Crystal & Space group & System & Theory & Remark & Theoretical E$_{g}$ [eV] & experiment \\
\hline
Ga$_{6}$AlP$_{6}$Sb & R3m & - & HSE06 & - & 0.7 & - \\
ordered Sn$_{1.5}$Si$_{0.5}$Pb & P3m1 & using the Sn$_{3}$Ge$_{2}$Si cell parameters & HSE06 & - & 0.0 & - \\
Ti$_{3}$Ru$_{4}$Zn & R$\bar{3}$m & - & HISS & - & 0.0 & - \\
Mg$_{2}$RhAl$_{3}$ & R$\bar{3}$m & at 20 gigapascals & HSE06 & - & 0.0 & - \\
ScInPbCl$_{6}$ & P312 & - & r2SCAN0 & - & 5.3 & - \\
ordered Zn$_{0.25}$Cd$_{0.75}$Se$_{0.25}$Te$_{0.75}$ & R3m & - & HSE06 & - & 1.0 & - \\
ordered Pt$_{2}$CuSe$_{1.5}$S$_{1.5}$ & P3m1 & using the Pt$_{4}$Ag$_{2}$Se$_{3}$S$_{3}$ cell parameters & HSE03 & doubtful & 0.5 & - \\
ordered Zr$_{0.75}$Ti$_{0.25}$O$_{2}$ & I$\bar{4}$2m & +1.6% isotropic strain within the (001) plane & GW (G0W0 from r2SCAN) & - & 5.2 & - \\
EuGe2-type BaSi$_{2}$ & - & -3% [1$\bar{1}$00] uniaxial strain & HSE06 & - & 0.0 & unstrained BaSi2 (Pnma): band gap 1.3 eV \\
Lu$_{3}$IrO$_{6}$ & R$\bar{3}$ & - & B3PW91 & - & 4.2 & - \\
AlGa$_{4}$NP$_{4}$ & P1 & - & GLLB-SC & - & 2.7 & - \\
SrTl$_{2}$MoWO$_{8}$ & R3m & - & r2SCAN50 & - & 7.4 & - \\
Cd$_{3}$Be$_{5}$S$_{4}$Se$_{4}$ & P3m1 & at 16 gigapascals & HSE06 & - & 1.3 & - \\
Co7Ni3 & C2/m & - & HSE06 & - & 0.0 & - \\
Ni$_{3}$CuIn$_{2}$ & P3m1 & - & HSE06 & - & 0.0 & - \\
ordered Hf$_{0.5}$Zr$_{0.5}$NiAuAl & P3m1 & - & HSE06 & - & 0.0 & - \\
ScNbO4 & I41/a & - & HSE06 & - & 5.1 & ScNbO4 (monoclinic wolframite-type, P2/c): band gap 4.8 eV (powder, UV-vis diffuse reflectance) \\
ordered Ge$_{0.75}$Si$_{0.25}$ & P2$_{1}$/m & +1% isotropic strain within the (001) plane & GGA-PBEsol & - & 0.0 & - \\
Nb11Mo & Immm & on the lattice of V11Mo & HSE12s & doubtful: it relaxed to a cell whose proportions differ from the given one's by over 8% & 0.0 & - \\
CrB-type ScSi & Cmcm & at 4 GPa & HSE06 & - & 0.0 & ScSi (Cmcm) at ambient pressure: band gap 0 eV (metallic, no gap) \\
Li$_{7}$Pt$_{2}$ & P$\bar{3}$1m & - & HSE06 & - & 0.0 & - \\
MgRuCuZn & Pmmm & - & vdW-DF2 & - & 0.0 & - \\
WTiSiC$_{3}$ & P3m1 & - & GGA-PBEsol & - & 0.0 & - \\
WPt$_{3}$ & P6$_{3}$/mmc & - & GGA-PBEsol & - & 0.0 & - \\
Ag12Bi3Sn & P4/mmm & - & HSE06 & - & 0.0 & - \\
Sr2Pt3LiAs4 & P-4m2 & on the lattice of Sr2Pt3LiSb4 & GGA-PBEsol & - & 0.0 & - \\
Zn5HgSiO8 & Immm & - & HSE06 & - & 1.4 & - \\
KBrF$_{6}$ & R$\bar{3}$m & - & BEEF-vdW & - & 3.8 & - \\
Ta$_{5}$Mn & Cmmm & - & PBEsol+DMFT & - & 0.0 & - \\
CHF3 & P63 & at 8 GPa & HSE06+D3 & - & 12.6 & - \\
CHN & I4mm & at 2 gigapascals & r2SCAN+D3(BJ) & - & 6.5 & - \\
Fe$_{7}$Si & I4/mmm & - & GGA-PBEsol & - & 0.0 & - \\